Computed values

SrZnO$_2$ (Cmcm); WC; theoretical direct band gap 2.026 eV [lab value: SrZnO2 (Pnma): band gap 3.95 eV (nanostructure, optical absorption edge)]
SrSi2-type BaSi$_2$; TASK; theoretical direct band gap 0.461 eV [lab value: BaSi2 (Pnma): smallest direct gap 1.39 eV (film, 500 nm, 295 K, direct absorption edge from photocurrent spectrum)]